Calculated properties

InAl2As3 (space group Pmn21), (100) surface, 12.3 Å film by HISS => calculated band gap 2.01 eV
BiTlRbCs(0 1 0) slab (space group Imm2), 9.4 Å slab by GAM => calculated band gap 0.00 eV
CoIrSrB2(1 0 0) slab (space group I-4m2), 7.5 Å slab by HSE06 => calculated band gap 0.00 eV
ZrBaN2(1 0 0) slab (space group P4/nmm), 4.1 Å slab by HSE06 => calculated band gap 2.01 eV [experiment: bulk ZrBaN2 (P4/nmm): band gap = 1.97 eV (polycrystal, optical absorption edge)]
Hg4KAs3 (space group P4/mmm) by HSE06 => calculated band gap 0.00 eV
K4RbF5 (space group C2/m) by PBEsol => calculated band gap 6.04 eV
Al4Ag2La3, (001) thin film, thickness t ≈ 8 Å (ordered-cell indices), Zn substitution at the outermost Al sites by HSE06 => calculated band gap 0.00 eV
Ni2IrLa(11-20) slab (space group R3m), 6.3 Å slab by PBEsol+DMFT => calculated band gap 0.00 eV
RuUB4 (space group Cmmm) by HSE06 => calculated band gap 0.00 eV
ZnRhSr2(11-20) slab (space group R3m), 4.3 Å slab by HSE12s => calculated band gap 0.00 eV
ScVO4 (space group P2/c), (010) surface, 5.2 Å film by r2SCAN+rVV10 => calculated band gap 3.20 eV [experiment: bulk ScVO4 (I41/amd): optical gap = 3.49 eV (77 K, lowest band of the luminescence excitation spectrum)]
PbCsAs(0 1 0) slab (space group R3m), 10.9 Å slab by r2SCAN+rVV10 => calculated band gap 0.75 eV
Ge4C (space group R-3m) by vdW-DF2 => calculated band gap 0.00 eV
GaAuMg2Se4(1 0 0) slab (space group I-42m), 8.9 Å slab by HSE06 => calculated band gap 2.08 eV
NiPd2RuGe2(0 0 1) slab (space group P42/nmc), 12.7 Å slab by LDA => calculated band gap 0.00 eV
Sn2Ga2In3(1 0 0) slab (space group C2/m), 10.2 Å slab by HSE06 => calculated band gap 0.00 eV
AgCaBa4(1 1 0) slab (space group P4/mmm), 8.7 Å slab by WC => calculated band gap 0.00 eV
AuRa2O3(0 0 1) slab (space group Immm), 13.4 Å slab by r2SCAN => calculated band gap 0.00 eV
BiVO3(1 0 0) slab (space group Pnma), 11.2 Å slab by HSE12 => calculated band gap 2.70 eV
LuYLa2O4Te2 (space group Amm2) by HSE06 => calculated band gap 2.16 eV
Ca4Sr3, (101) thin film, t_film ≈ 9 Å, surface ∥ parent {710}_cubic, outermost Ca → La by HSE06 => calculated band gap 0.00 eV
TaZrC2, (010) thin film, thickness ~9 Å, Al replacing the outermost Ta atoms by PBEsol => calculated band gap 0.00 eV
PbS2(0 1 0) slab (space group Pnnm), 10.5 Å slab by evGW0@PBEsol => calculated band gap 1.57 eV
SnPb2SSe2(11-20) slab (space group P-3m1), 8.5 Å slab by PBEsol => calculated band gap 0.76 eV